Computed values

According to EV93, ScAuGe (F-43m) has a theoretical electronic band gap of 0.36 eV.

According to DFT-HSE06, MgMoTeO6 (P312) (on the lattice of MgMnTeO6) has a theoretical electronic band gap of 1.23 eV.

According to vdW-DF-cx, Cs2ThBr5I (I4mm) (-1.6% uniaxial strain along [100]) has a theoretical electronic band gap of 3.72 eV.

At the DFT-r2SCAN level, ordered MgGa1.5Al0.5O4 (R3m) (-1.5% biaxial strain in the (0001) plane) shows a theoretical electronic band gap of 4.11 eV.

At the DFT-r2SCAN level, IrPt3 (Pm-3m) shows a theoretical electronic band gap of 0.00 eV.

According to DFT-r2SCAN, NaCd2GaSe4 (I-4) has a theoretical electronic band gap of 1.47 eV.

At the r²SCAN-L level, Mg2CdHgZn2Te6 (P2) (+1.2% biaxial strain in the (001) plane) shows a theoretical electronic band gap of 0.67 eV.

According to DFT-HSE06, AlSiP (R3m) (+1.5% biaxial strain in the (11-20) plane) has a theoretical electronic band gap of 1.64 eV.

At the rVV10 level, TiPdPtTe3Se3 (R3) shows a theoretical electronic band gap of 0.00 eV.

According to TASK, Ga5AlP3Sb3 (P3m1) (on the lattice of Ga5AlP3As3) has a theoretical electronic band gap of 0.17 eV.

According to DFT-PBEsol, ZnIn2TiO6 (R3) (-3% uniaxial strain along [0001]) has a theoretical electronic band gap of 2.23 eV.

According to WC, TlSiP (R3m) (on the lattice of AlSiP) (remark: doubtful: the gap is so narrow that the bands may be crossed or inverted) has a theoretical electronic band gap of 0.05 eV.

According to HSE12s, Sn2SeS3 (C2) has a theoretical electronic band gap of 2.76 eV.

According to DFT (LDA), AuCN (R3m) (remark: doubtful: it relaxed to a cell whose proportions differ from the given one's by over 8%) has a theoretical electronic band gap of 2.20 eV.

According to DFT-PBEsol, ordered In0.5Al0.5P0.25As0.75 (P3m1) (-2.4% biaxial strain in the (10-10) plane) has a theoretical electronic band gap of 0.82 eV.

According to rVV10+SOC, ZnThN2 (Pmmn) has a theoretical electronic band gap of 0.31 eV.

At the DFT-HSE06 level, ordered AlP0.25As0.25Sb0.5 (R3m) shows a theoretical electronic band gap of 1.19 eV.

According to r²SCANh+SOC, AlInGaBAs4 (Pm) has a theoretical electronic band gap of 1.01 eV.

According to DFT (LDA), ordered Ga0.5Al0.5N (Pmmn) (+4.5% shear strain between [010] and [001]) has a theoretical electronic band gap of 1.92 eV.

At the DFT-PBEsol level, TiNb2WN4 (P3m1) shows a theoretical electronic band gap of 0.00 eV.

According to vdW-DF-cx, PdAu2Zn2 (R-3m) (at 3 GPa) has a theoretical electronic band gap of 0.00 eV.

At the DFT-r2SCAN level, MgSe2 (Pnnm) shows a theoretical electronic band gap of 1.48 eV.

At the r²SCAN0 level, YZnPO (R-3m) shows a theoretical electronic band gap of 2.87 eV.

According to AK13, Ga2Se3 (Cc) (on the lattice of Ga2S3) has a theoretical electronic band gap of 2.01 eV. As measured, unstrained Ga2Se3 (Cc) has a band gap of 2.28 eV (optical absorption edge).